crystal & space group & functional & modulus of rigidity [GPa] & elastic modulus [GPa] & Poisson's ratio ν & D$_{calc}$ [g/cm^3] & incompressibility K [GPa] & A$_U$ & measured \\
\hline
Sr$_3$Fe$_2$RhO$_9$ & P4/mmm & r2SCAN+U & 95.1 & 239 & 0.26 & 5.86 & 163 & 0.02 & - \\
DyGaO3 & Pnma & r2SCAN & 95.4 & 248 & 0.30 & 8.51 & 204 & 0.18 & - \\
BaTi(PO$_4$)$_2$ & P$\bar{3}$m1 & r2SCAN & 40.1 & 103 & 0.29 & 3.68 & 68.3 & 0.81 & - \\
PtSO$_4$ & Ibam & r2SCAN+rVV10 & 31.7 & 81.7 & 0.29 & 6.53 & 37.2 & 8.7 & - \\
RhGe4 & P3121 & r2SCAN & 54.4 & 140 & 0.29 & 7.49 & 109 & 0.29 & density 7.5 g/cm³ (experimental, not X-ray) \\
La$_2$Sc$_2$Ge$_2$O & I4/mmm & r2SCAN & 55.1 & 135 & 0.22 & 5.73 & 79.5 & 0.37 & - \\
Sc$_4$Ni$_3$Rh & Pmmm & r2SCAN & 50.9 & 134 & 0.32 & 6.00 & 124 & 0.04 & - \\
Sr$_2$MgP$_2$ & Ibam & r2SCAN+rVV10 & 25.7 & 65.9 & 0.28 & 3.30 & 50.1 & 0.90 & - \\
MnRu$_3$Al$_2$ & Cmmm & r2SCAN & 126 & 317 & 0.26 & 8.60 & 216 & 0.15 & - \\
Zr2P3S & P4mm & r2SCAN & 76.1 & 192 & 0.26 & 5.01 & 134 & 0.07 & - \\
Sc$_3$Mn$_4$Ge$_4$ & Immm & r2SCAN & 57.4 & 142 & 0.24 & 5.71 & 91.1 & 0.24 & - \\
Sr$_4$Zn$_3$Si$_5$ & P$\bar{6}$m2 & r2SCAN & 38.3 & 93.1 & 0.21 & 4.02 & 53.6 & 0.05 & - \\
CaMnSiO$_4$(OH) & P2$_1$2$_1$2$_1$ & r2SCAN+U & 62.0 & 158 & 0.27 & 3.67 & 113 & 0.20 & density 3.68 g/cm³ (mozartite, calculated from unit cell, X-ray density) \\
GeP$_2$S$_6$ & R3 & r2SCAN+rVV10 & 19.0 & 46.5 & 0.22 & 2.84 & 23.6 & 4.9 & - \\
Mg7Pd2Zn2 & C2/m & r2SCAN & 35.8 & 90.7 & 0.27 & 4.27 & 64.7 & 0.78 & - \\
scheelite-type DyVO$_4$ & - & r2SCAN & 66.4 & 175 & 0.32 & 6.54 & 161 & 0.41 & bulk modulus 153 GPa (powder, high-pressure XRD in boron nitride) \\
MgGa$_2$Ge$_2$ & P$\bar{3}$m1 & r2SCAN & 15.1 & 41.8 & 0.38 & 5.12 & 57.7 & 2.0 & - \\
Mg$_2$RuH$_6$ & Fm$\bar{3}$m & r2SCAN & 57.4 & 139 & 0.21 & 3.59 & 81.3 & 0.00 & - \\
Y4Bi3As & Cmmm & r2SCAN+rVV10 & 40.9 & 101 & 0.24 & 7.47 & 65.2 & 0.95 & - \\
NbNiB & Cmcm & r2SCAN & 149 & 374 & 0.25 & 8.11 & 255 & 0.36 & - \\
YCu2Al2 & I4/mmm & r2SCAN & 49.8 & 129 & 0.29 & 5.25 & 103 & 0.40 & - \\
Y$_2$MnSe$_4$ & Fd$\bar{3}$m & r2SCAN+rVV10 & 20.7 & 55.6 & 0.34 & 4.75 & 59.8 & 0.39 & - \\
Sb$_3$Se$_4$ & C2/m & r2SCAN+rVV10 & 9.1 & 25.2 & 0.38 & 5.57 & 35.9 & 1.8 & - \\
TaVO$_4$ & P2$_1$/c & r2SCAN+U & 108 & 281 & 0.29 & 7.35 & 226 & 1.4 & - \\